La2MgTiO6 (space group P21/c), on the r2SCAN structure; DD-r2SCANH with spin-orbit coupling; theoretical band-gap energy 5.60 eV
manganese(II) sulfate (MnSO4) (space group Cmcm, no. 63); r2SCAN+U; theoretical band-gap energy 4.85 eV
pyrope (Mg3Al2Si3O12), geometry optimized with r2SCAN; r2SCAN with spin-orbit coupling; theoretical band-gap energy 6.04 eV; vs lab value: band gap = 8.7 eV (pyrope, 300 K, normal-incidence specular reflectance)
spinel cadmium indium sulfide, geometry optimized with r2SCAN; LC-ωPBE; theoretical band-gap energy 7.10 eV; vs lab value: band gap = 2.3 eV (thiospinel, powder, UV-vis/NIR diffuse reflectance)
BeSO4 (space group I-4); HSEsol; theoretical band-gap energy 9.17 eV
praseodymium scandate (PrScO3) (space group Pnma, no. 62), geometry optimized with r2SCAN; G0W0@HSE06 (remark: 4f levels left out); theoretical band-gap energy 7.29 eV; vs lab value: band gap = 4.74 eV
CsCuZrS3 (space group Cmcm), on the r2SCAN structure; PBEsol with its own U and V; theoretical band-gap energy 1.14 eV; vs lab value: band gap = 1.42 eV (diffuse reflectance)
NaCl-type lithium bromide; HSEsol; theoretical band-gap energy 6.23 eV; vs lab value: band gap = 7.9 eV
chalcopyrite silver aluminium selenide, geometry optimized with r2SCAN; r2SCANh; theoretical band-gap energy 2.38 eV; vs lab value: band gap = 2.55 eV (chalcopyrite)
B1 yttrium nitride, geometry optimized with r2SCAN; HSE06 with spin-orbit coupling; theoretical band-gap energy 1.07 eV; vs lab value: band gap = 1.5 eV
chalcopyrite manganese germanium diarsenide, geometry optimized with r2SCAN; PBEsol with ACBN0's U's; theoretical band-gap energy 1.06 eV
CsGeB3O7 (space group Pna2_1, no. 33); HSE06; theoretical band-gap energy 6.64 eV; vs lab value: band gap = 5.76 eV
Ba2B6O9(OH)4 (space group P21), on the r2SCAN structure; DD-RSH-CAM with spin-orbit coupling; theoretical band-gap energy 9.69 eV
lithium nitrate (LiNO3) (space group R-3c, no. 167); HSE06; theoretical band-gap energy 5.23 eV
KAg2SbS3 (space group P-1, no. 2); revPBE; theoretical band-gap energy 1.76 eV
Rb3Sb2Br9 (space group P-3m1, no. 164), after r2SCAN+rVV10 structural relaxation; CAM-B3LYP; theoretical band-gap energy 4.72 eV; vs lab value: optical gap = 2.48 eV (at an unstated temperature)